Calculated properties

- monoclinic Ti2SiO6 (space group C2, No. 5): GGA-PBEsol density 2.302 g/cm^3, mean NN distance 1.707 angstrom, lattice parameter a 9.351 angstrom, lattice parameter b 5.611 angstrom, c 6.043 angstrom, interaxial angle β in the conventional cell 90.38 °
- AlIn3AsSb3 (space group Amm2): GGA-PBEsol density 5.350 g/cm^3, mean NN distance 2.688 angstrom, lattice parameter a 4.454 angstrom, lattice parameter b 8.961 angstrom, c 12.62 angstrom, average distance d_avg from Al to the 4 nearest atoms 2.652 angstrom
- monoclinic ordered SnS0.75Se0.75Te0.5 (space group Pm, No. 6): GGA-PBEsol density 5.602 g/cm^3, mean NN distance 2.673 angstrom, lattice parameter a 6.267 angstrom, lattice parameter b 3.792 angstrom, c 13.26 angstrom, interaxial angle β in the conventional cell 91.00 °
- triclinic Si6Ge5C (space group P1, No. 1): GGA-PBEsol density 3.931 g/cm^3, mean NN distance 2.190 angstrom, lattice parameter a 6.536 angstrom, lattice parameter b 6.537 angstrom, c 6.551 angstrom, average distance d_avg from Ge to the 4 nearest atoms 2.393 angstrom
- orthorhombic PbSiGe6 (space group Amm2, No. 38): r2SCAN meta-GGA density 5.685 g/cm^3, mean NN distance 2.486 angstrom, lattice parameter a 4.093 angstrom, lattice parameter b 8.216 angstrom, c 11.66 angstrom, average distance d_avg from Si to the 4 nearest atoms 2.495 angstrom
- orthorhombic ordered CoNiHf0.5Zr0.5Si2 (space group C222, No. 21): GGA-PBEsol density 7.770 g/cm^3, mean NN distance 2.360 angstrom, lattice parameter a 5.227 angstrom, lattice parameter b 9.658 angstrom, c 5.227 angstrom, average distance d_avg from Co to the 4 nearest atoms 2.236 angstrom
- orthorhombic Hf2GeN2O3 (space group Cmc21, No. 36): GGA-PBEsol density 8.017 g/cm^3, mean NN distance 1.979 angstrom, lattice parameter a 3.821 angstrom, lattice parameter b 10.37 angstrom, c 10.57 angstrom, average distance d_avg from Hf to the 6 nearest atoms 2.115 angstrom
- YMn6Si4Ge2 (space group P6/mmm): GGA-PBE density 6.272 g/cm^3, mean NN distance 2.468 angstrom, lattice parameter a 5.087 angstrom, c 7.989 angstrom, average distance d_avg from Si to the 8 nearest atoms 2.597 angstrom
- rhombohedral ordered CaInSb0.75As0.25 (space group R3m, No. 160): GGA-PBEsol density 4.960 g/cm^3, mean NN distance 2.910 angstrom, lattice parameter a 8.646 angstrom, c 16.44 angstrom, average distance d_avg from Sb to the 7 nearest atoms 3.114 angstrom, average distance d_avg from As to the 7 nearest atoms 3.056 angstrom
- tetragonal BaSrTiSnO6 (space group I-4, No. 82): GGA-PBE density 6.010 g/cm^3, mean NN distance 2.154 angstrom, lattice parameter a 5.746 angstrom, c 8.158 angstrom, average distance d_avg from Sr to the 12 nearest atoms 2.878 angstrom, average distance d_avg from Ba to the 12 nearest atoms 2.880 angstrom
- monoclinic In2Ga4PSb3As2 (space group Pm, No. 6): GGA-PBE density 5.170 g/cm^3, mean NN distance 2.565 angstrom, lattice parameter a 7.471 angstrom, lattice parameter b 4.303 angstrom, c 10.54 angstrom, interaxial angle β in the conventional cell 90.17 °
- cubic K2AgSbCl6: GGA-PBE density 2.830 g/cm^3, mean NN distance 2.883 angstrom, lattice parameter a 10.69 angstrom, average distance d_avg from K to the 12 nearest atoms 3.780 angstrom
- monoclinic ordered AlAs0.25P0.25Sb0.5 (space group Pm, No. 6): GGA-PBE density 3.667 g/cm^3, mean NN distance 2.490 angstrom, lattice parameter a 5.889 angstrom, lattice parameter b 4.186 angstrom, c 8.400 angstrom, interaxial angle β in the conventional cell 90.02 °
- orthorhombic niobium hafnium vanadium oxide NbHf2VO8 (space group C222, No. 21): GGA-PBEsol density 6.739 g/cm^3, mean NN distance 1.994 angstrom, lattice parameter a 5.539 angstrom, lattice parameter b 10.10 angstrom, c 5.537 angstrom, average distance d_avg from Hf to the 6 nearest atoms 2.060 angstrom
- cubic ordered Mg0.25Hg0.75Te (space group P-43m, No. 215): GGA-PBEsol density 6.896 g/cm^3, mean NN distance 2.801 angstrom, lattice parameter a 6.492 angstrom, average distance d_avg from Mg to the 4 nearest atoms 2.791 angstrom, average distance d_avg from Hg to the 4 nearest atoms 2.818 angstrom
- monoclinic ordered Mg0.5Cd0.5ZnSnO4 (space group C2/m, No. 12): GGA-PBEsol density 6.243 g/cm^3, mean NN distance 2.021 angstrom, lattice parameter a 10.69 angstrom, lattice parameter b 6.213 angstrom, c 6.212 angstrom, interaxial angle β in the conventional cell 125.3 °
- orthorhombic Ga2AlAsNP (space group C2221, No. 20): GGA-PBE density 4.483 g/cm^3, mean NN distance 2.137 angstrom, lattice parameter a 5.289 angstrom, lattice parameter b 15.34 angstrom, c 5.229 angstrom, average distance d_avg from As to the 4 nearest atoms 2.461 angstrom
- Sn4TeSSe6 (space group Cm): PBE+D3(BJ) density 5.936 g/cm^3, mean NN distance 2.721 angstrom, lattice parameter a 25.00 angstrom, lattice parameter b 3.856 angstrom, c 6.674 angstrom, interaxial angle β in the conventional cell 105.4 °
- tetragonal cadmium phosphide CdP2 (space group I4122, No. 98): r2SCAN meta-GGA density 4.303 g/cm^3, mean NN distance 2.345 angstrom, lattice parameter a 7.750 angstrom, c 4.481 angstrom, average distance d_avg from P to the 4 nearest atoms 2.417 angstrom [measured: a = 7.683, c = 4.46 Å (X-ray diffraction); CdP2 (α, Pna21): density = 4.19 g/cm³ (single crystal, directly measured density)]
- orthorhombic Nb4TaC4N (space group Amm2, No. 38): GGA-PBE density 8.930 g/cm^3, mean NN distance 2.255 angstrom, lattice parameter a 2.866 angstrom, lattice parameter b 15.18 angstrom, c 5.253 angstrom, average distance d_avg from N to the 6 nearest atoms 2.264 angstrom
- trigonal indium aluminum gallium nitride In3AlGa2N6 (space group P31m, No. 157): GGA-PBE density 6.017 g/cm^3, mean NN distance 1.986 angstrom, lattice parameter a 5.850 angstrom, c 5.540 angstrom, average distance d_avg from Ga to the 4 nearest atoms 2.034 angstrom, average distance d_avg from Al to the 4 nearest atoms 1.954 angstrom
- triclinic titanium vanadium molybdenum sulfide TiVMo2S8 (space group P-1, No. 2): rVV10 density 4.114 g/cm^3, mean NN distance 2.413 angstrom, lattice parameter a 6.598 angstrom, lattice parameter b 6.599 angstrom, c 6.721 angstrom, average distance d_avg from V to the 6 nearest atoms 2.398 angstrom
- In6Ga4P6Sb3As (space group Pm): GGA-PBE density 4.850 g/cm^3, mean NN distance 2.548 angstrom, lattice parameter a 7.370 angstrom, lattice parameter b 4.252 angstrom, c 17.58 angstrom, interaxial angle β in the conventional cell 98.01 °
- triclinic Ta4Nb2C2N (space group P1, No. 1): GGA-PBEsol density 12.98 g/cm^3, mean NN distance 2.155 angstrom, lattice parameter a 4.913 angstrom, lattice parameter b 5.334 angstrom, c 5.337 angstrom, average distance d_avg from N to the 6 nearest atoms 2.153 angstrom